First-principles data

[DFT (PBE)] SnSiGe2 [P3m1], +2% biaxial strain in the (0001) plane: cell parameter a = 4.242 Å, c = 6.854 Å, D_calc = 4.541 g/cc, average nearest-neighbor distance = 2.554 Å, minimum first-shell coordination distance d_min of Si = 2.556 Å, first-shell Si bond distance (max.) = 2.640 Å
[DFT (PBEsol)] GaInS6Sc2 [P-6m2, No. 187]: D_calc = 3.590 g/cc, average nearest-neighbor distance = 2.484 Å, cell parameter a = 4.069 Å, c = 15.06 Å, mean first-shell distance at the S site = 2.514 Å
[MACE-MPA-0 (machine-learned potential)] Mg2O6ScTa [Fm-3m, No. 225]: formation energy = -2.64 eV/atom
[DFT (PBEsol)] NaBr [F-43m]: static ε_r = 3.9; vs experiment: NaBr (NaCl structure, Fm-3m): static permittivity = 5.99
[DFT (r2SCAN)] Ga4PSb3 [Pmm2, No. 25]: mean atomic volume = 26.5 Å3/atom
[hybrid DFT (HSE06)] Br4CdPb, two-dimensional crystal, biaxial in-plane strain ε = +1%: calculated minimum vertical band gap = 4.580 eV
[PET-OMat-S (machine-learned potential)] GeO6PbSi [P2, No. 3]: mean atomic volume = 18.0 Å3/atom
[HSE06@PBE] GaInN2 [R-3m, No. 166], under biaxial strain of -1.2% in the (0001) plane: calculated band-gap energy = 1.71 eV; vs experiment: In0.5Ga0.5N (alloy, wurtzite, P63mc): band gap = 1.75 eV (film, 295 K, optical absorption)
[PET-OMat-S (machine-learned potential)] Nb3WC2 [Cm], -1% uniaxial strain along [001]: strain energy = 1.355 meV per atom, stress along the uniaxial loading direction (positive for tension) = -3.124 GPa
[PET-OMat-S+D3(BJ) (machine-learned potential)] SSbScTe2 [R3m, No. 160]: softest optical mode frequency at q = 0 (negative if unstable) = 53.72 cm⁻¹
[DFT (PBE)] Al3N4Sc [Cm, No. 8], under biaxial strain of +1% in the (100) plane: electron band mass = 0.31 m₀
[AM05] rocksalt NZr: C44 = 121.1 GPa, isotropic Poisson ratio (VRH) = 0.252, v_L (polycrystal) = 8.052 km s⁻¹, polycrystalline transverse sound velocity = 4.639 km s⁻¹, Debye temperature from elastic constants = 673.8 K; vs experiment: C44 = 138 GPa (295 K, neutron scattering), Poisson's ratio = 0.25, Debye temperature = 515 K (B1, calorimetric, computed per mole of metal atoms, not per mole of all atoms, low-temperature specific heat)